tetragonal ZrCu5P in P4/mmm, #123 by HSE06 (remark: without LO-TO splitting) → maximum zone-center phonon frequency (no LO-TO splitting) 256 cm⁻¹
monoclinic CaMo2O5 in P2_1/m, #11, (100) biaxial strain, ε = +3% by PBEsol (remark: doubtful: it relaxed to a cell whose proportions differ from the given one's by over 8%; without LO-TO splitting) → maximum zone-center phonon frequency (no LO-TO splitting) 820 cm⁻¹
Ga4Se3S5 in P1, +1.2% biaxial strain in the (001) plane by PBEsol (remark: without LO-TO splitting) → maximum zone-center phonon frequency (no LO-TO splitting) 378 cm⁻¹
Cs3TlF4 in R3m by HSE06 (remark: without LO-TO splitting) → maximum zone-center phonon frequency (no LO-TO splitting) 201 cm⁻¹
tetragonal Ca8Zn3Ag in P422, #89 by r²SCAN (remark: without LO-TO splitting) → maximum zone-center phonon frequency (no LO-TO splitting) 178 cm⁻¹
rhombohedral VPbO2 in R-3m, #166 by PBEsol (remark: without LO-TO splitting) → maximum zone-center phonon frequency (no LO-TO splitting) 473 cm⁻¹
rhombohedral Pd2CuSn4 in R-3m, #166 by HSE12 (remark: without LO-TO splitting) → maximum zone-center phonon frequency (no LO-TO splitting) 211 cm⁻¹
tetragonal Sc3GaN4 in I4/mmm, #139, at 2.5 GPa by r²SCAN (remark: without LO-TO splitting) → maximum zone-center phonon frequency (no LO-TO splitting) 582 cm⁻¹
tetragonal LaYAuZn in P4mm, #99 by N12 (remark: without LO-TO splitting) → maximum zone-center phonon frequency (no LO-TO splitting) 143 cm⁻¹
tetragonal Fe3Cu4Ga in P4/mmm, #123, fixed Fe3Co4Ga cell by SevenNet-0 (machine-learned potential) (remark: without LO-TO splitting) → maximum zone-center phonon frequency (no LO-TO splitting) 246 cm⁻¹
tetragonal Sc2IrPd in P4/mmm, #123 by HISS (remark: doubtful: differences from other cells or methods may come from unequal k-meshes, smearings or other settings; without LO-TO splitting) → maximum zone-center phonon frequency (no LO-TO splitting) 329 cm⁻¹
orthorhombic HfTaMo2C4 in Cmmm, #65 by SevenNet-l3i5 (machine-learned potential) (remark: without LO-TO splitting) → maximum zone-center phonon frequency (no LO-TO splitting) 666 cm⁻¹
ZnSn3O4 in Pmm2 by LDA (remark: without LO-TO splitting) → maximum zone-center phonon frequency (no LO-TO splitting) 562 cm⁻¹
Pt2SiGe3 in P3m1, on the lattice of Sn2SiGe3 by optB88-vdW (remark: doubtful: a control may not isolate what it is meant to, or may not be quite as described; without LO-TO splitting) → maximum zone-center phonon frequency (no LO-TO splitting) 334 cm⁻¹
trigonal Pd2Cd3 in P-3m1, #164 by HSE06 (remark: without LO-TO splitting) → maximum zone-center phonon frequency (no LO-TO splitting) 173 cm⁻¹
La3AlS in Pm-3m, on the lattice of La3ScS by PET-OMat-S (machine-learned potential) (remark: without LO-TO splitting) → maximum zone-center phonon frequency (no LO-TO splitting) 333 cm⁻¹
orthorhombic ZnGe3O4 in Pmm2, #25 by rVV10 (remark: without LO-TO splitting) → maximum zone-center phonon frequency (no LO-TO splitting) 522 cm⁻¹
orthorhombic TaRuNiCu in Pmmm, #47, (001) biaxial strain, ε = -2.4% by HISS (remark: without LO-TO splitting) → maximum zone-center phonon frequency (no LO-TO splitting) 272 cm⁻¹
monoclinic Ba2LaBiO6 in C2/m, #12 by r²SCAN+D3(BJ)-ATM (remark: without LO-TO splitting) → maximum zone-center phonon frequency (no LO-TO splitting) 653 cm⁻¹
triclinic Ta8MnMo in P-1, #2, at 7.5 GPa by r²SCAN (remark: without LO-TO splitting) → maximum zone-center phonon frequency (no LO-TO splitting) 258 cm⁻¹
tetragonal AgBSiO4 in I-4, #82 by MACE-MPA-0 (machine-learned potential) (remark: without LO-TO splitting) → maximum zone-center phonon frequency (no LO-TO splitting) 1015 cm⁻¹
Y2Se2Te in Immm by PBEsol (remark: without LO-TO splitting) → maximum zone-center phonon frequency (no LO-TO splitting) 199 cm⁻¹
rhombohedral CrF6 in R-3, #148 by rVV10 (remark: without LO-TO splitting) → maximum zone-center phonon frequency (no LO-TO splitting) 675 cm⁻¹
orthorhombic MnFeCoSn in Pmmm, #47, fixed MnCoRuSn cell by MACE-MPA-0 (machine-learned potential) (remark: without LO-TO splitting) → maximum zone-center phonon frequency (no LO-TO splitting) 228 cm⁻¹
delafossite PdCoO2 in R-3m by PET-OMat-S (machine-learned potential) (remark: without LO-TO splitting) → maximum zone-center phonon frequency (no LO-TO splitting) 679 cm⁻¹ [measured: highest zone-centre phonon 730 cm⁻¹ (delafossite, single crystal)]
hexagonal AuInSn in P6_3mc, #186 by PBEsol (remark: without LO-TO splitting) → maximum zone-center phonon frequency (no LO-TO splitting) 130 cm⁻¹
HfCoZn in Cmcm, +0.75% uniaxial strain along [100] by r²SCAN (remark: without LO-TO splitting) → maximum zone-center phonon frequency (no LO-TO splitting) 262 cm⁻¹
tetragonal MgIn2SnN4 in I-42m, #121, fixed MgGa2SnN4 cell by HSE12s (remark: without LO-TO splitting) → maximum zone-center phonon frequency (no LO-TO splitting) 794 cm⁻¹
orthorhombic Ba2HfTiRh2Sb4 in C222, #21 by r²SCAN (remark: without LO-TO splitting) → maximum zone-center phonon frequency (no LO-TO splitting) 274 cm⁻¹
MnCoZn4 in P4/mmm, -3% uniaxial strain along [100], other dimensions held by PBEsol (remark: without LO-TO splitting) → maximum zone-center phonon frequency (no LO-TO splitting) 276 cm⁻¹
triclinic Al2IClBr4 in P1, #1 by rVV10 (remark: doubtful: it relaxed to a cell whose proportions differ from the given one's by over 8%; without LO-TO splitting) → maximum zone-center phonon frequency (no LO-TO splitting) 356 cm⁻¹
tetragonal TiNiCuSi2 in I-4m2, #119, fixed ZrNiCuSi2 cell by HISS (remark: without LO-TO splitting) → maximum zone-center phonon frequency (no LO-TO splitting) 544 cm⁻¹